{"formula": "zinc-blende CuCl", "case": "+1.5% (110) biaxial strain", "xc": "PBEsol", "remark": "without LO-TO splitting", "highest zone-center phonon [cm-1]": 190, "experiment": "unstrained CuCl (F-43m): highest zone-centre phonon = 166 cm⁻¹ (4.2 K, inelastic neutron scattering)"}
{"formula": "Pd4SiGe3", "sg": "I4mm", "xc": "MACE-MPA-0 (machine-learned potential)", "remark": "without LO-TO splitting", "highest zone-center phonon [cm-1]": 285}
{"formula": "Ga2PAs", "sg": "P3m1", "case": "-3% biaxial strain in the (10-10) plane, other dimensions held", "xc": "GFN1-xTB (tight binding)", "remark": "without LO-TO splitting", "highest zone-center phonon [cm-1]": 341}
{"formula": "InAlPSb", "sg": "R3m", "case": "keeping the InAlAsSb lattice", "xc": "LDA", "remark": "without LO-TO splitting", "highest zone-center phonon [cm-1]": 392}